Q: What does DFT-HSE06 give for Ge2As2STe4 [R3m]?
A: The computed direct gap E_g,dir is 0.643 eV.

Task: estimate the DFT-PBE result for YAlO3 [R-3c].
Answer: conduction-band effective mass 1.04 m_0

Q: What does rSCAN give for Nb₄VC₂N₃ [P6̄m2, hexagonal]?
A: The DOS within ~0.2 eV of E_F is 0.493 states/eV per atom.

Task: estimate the DFT-PBEsol result for rock-salt tin monosulfide.
Answer: V/N 23.5 A^3/atom
Measurements on it find a volume of 24.39 Å³/atom (diffraction).

Q: What does PET-OMat-S (machine-learned potential) give for Ag₅PS₄Cl₂ [Amm2, orthorhombic] (biaxially strained by +0.8% in the (010) plane)?
A: The V/N is 22.3 A^3/atom.
Experimentally, unstrained Ag5PS4Cl2 (Amm2) has a volume of 21.53 Å³/atom (diffraction).

Task: estimate the PET-OMAD-S (machine-learned potential) result for NbTi₃Si₈ [Pmm2, orthorhombic].
Answer: ΔH_f -0.64 eV atom⁻¹

Task: estimate the DFT-PBEsol result for InGaAlN3 [Cc] (+2.4% biaxial strain in the (100) plane, other dimensions held).
Answer: mean distance to the closest neighbouring atom 1.971 Å, shortest center-to-vertex distance in the N coordination polyhedron 1.914 Å and d_max from N to its first coordination shell 2.199 Å

Task: estimate the DFT-r2SCAN result for B2 AuLi.
Answer: DOS within ~0.2 eV of E_F 0.218 states/eV per atom and average electron speed at the Fermi level 9.630 10⁵ m/s